Computed values

Calculations on LiAl₇Si₂N₁₀ (P2₁) with r2SCAN yield a computed band gap Eg of 4.56 eV.
Calculations on SrN (C2/m) with r2SCAN yield a ΔHf of -0.68 eV/atom.
Calculations on Th₂CoAl₃ (R-3m) with r2SCAN yield a ΔHf of -0.35 eV/atom.
Calculations on ScNiGe (Pnma) with r²SCAN+rVV10 yield a total magnetic moment per atom of 0.00 μ_B/atom.
With the Bethe-Salpeter equation (on r²SCAN's bands, from G0W0's gap), we obtain for Rb₂Ga₂As₂O₇ (P-3m1) (gap: G0W0) a computed energy of the lowest optically active exciton (with Eg from G0W0) of 5.55 eV.
Calculations on hunchunite (Au₂Pb) with r2SCAN yield a volume per atom of 21.7 Å³ per atom. When it is measured, the volume is 20.75 Å³/atom (diffraction).
Calculations on K₈Hf₄Te₃F₁₈ (P6₃/m) with r2SCAN yield a total magnetic moment per atom of 0.00 μ_B/atom.
With r2SCAN, we obtain for Sc₃Ga₃Al₂O₁₂ (Ia-3d) a volume per atom of 10.3 Å³ per atom.
Calculations on CuScS2 (Pnma) with r2SCAN yield a high-frequency dielectric constant ε∞ (r2SCAN) of 8.98.
Calculations on YIrP (P63/mmc) with PBE yield a mass per unit volume of 9.06 g/cm³, an energy above the convex hull of competing phases of 30 meV per atom, a cohesive energy of the solid of 6.18 eV/atom and a N(EF) of 0.65 per eV per atom.
With r2SCAN, we obtain for ThSe (P6₃/mmc) a ΔHf of -1.67 eV/atom.
Calculations on Cs2PtTe2 (Immm) with HSE06 yield a computed minimum direct band gap of 2.34 eV.
With r2SCAN, we obtain for PbTiS₃ (Pnma) (remark: without LO-TO splitting) a highest-frequency Γ mode without LO–TO splitting of 369 1/cm.
Calculations on NaN₅ (Amm2) with r2SCAN yield a volume per atom of 13.7 Å³ per atom.
Calculations on MgZnP₂ (P4/mmm) with r²SCAN, for the best-conducting or the mean polarisation yield a first plasmon energy Ep (best-conducting or mean polarisation) of 17.61 eV.
Calculations on Ga2SnCl8 (C2/m) with the Bethe-Salpeter equation (on r²SCAN's bands) yield a first bright exciton's total oscillator strength of 0.20 per nm³, an exciton singlet–triplet splitting of 973.4 meV, an oscillator strength f of the lowest-energy bright exciton, maximized over light polarization of 0.6 per nm³, a S1 exciton binding energy (BSE) of 1.129 eV and an E(first bright exciton) − E(S1) of 0.000 meV.
Calculations on CaPtCd (Pnma) with r²SCAN, from the optical spectrum yield a free-carrier plasma energy of 4.49 eV.
Calculations on Sc₂RuIn (Fm-3m) with r2SCAN yield a degree of current spin polarization (negative when minority-spin dominated) of 0.0 %, a smallest principal value of the plasma frequency tensor of 4.50 eV, a ħω_p (largest principal component) of 4.50 eV, an electron mean free path–resistivity product λρ_0 of 12.9 10⁻¹⁶ Ω m², a (ρλ)_min (best transport axis) of 12.9 10⁻¹⁶ Ω m² and a highest ρλ among the transport axes of 12.9 10⁻¹⁶ Ω m².
With PBEsol, we obtain for TiCuSn (P63mc) a logarithmic average phonon frequency ω_log of 16.5 meV, a λep⟨(ħω)²⟩ of 100 meV² and a thermodynamic critical field μ₀H_c(T = 0 K) of 0 mT.
With PET-OMAD, harmonic (on a structure that the potential relaxed and DFT didn't), we obtain for Pd₂AuH₂ (I4/mmm) (element: H) a lowest Γ-point optical phonon frequency from a machine-learned potential (negative if imaginary) of 78 1/cm, a maximum phonon frequency at Γ from a machine-learned interatomic potential (no NAC) of 603 1/cm, a lowest vibrational wavenumber among modes that double the unit cell (machine-learned force field, negative when imaginary) of 39 1/cm, a MLIP minimum phonon frequency ω_min (negative if imaginary, otherwise 0) of 0 1/cm, a MLIP maximum phonon frequency of 725 1/cm and a first moment of the normalised phonon DOS from a machine-learned potential of 241 1/cm.
Calculations on PbSnI₂ (R-3m) with r²SCAN+rVV10 yield a volume per atom of 48.0 Å³ per atom.
With r2SCAN, we obtain for Li₅NCl₂ (P-3m1) a total (electronic + ionic) dielectric constant of 9.8.
With r²SCAN+rVV10, we obtain for CsLiTiSe3 (Cmcm) (no spin) a mass per unit volume of 4.67 g/cm³ and a cohesive energy of the solid of 3.95 eV/atom.
Calculations on ZnTiN2 (Pmc21) (temperature: 300) with Boltzmann equation in r²SCAN yield an isotropic average of the lattice thermal conductivity at 300 K at the r2SCAN level of 29.9 W/(m·K).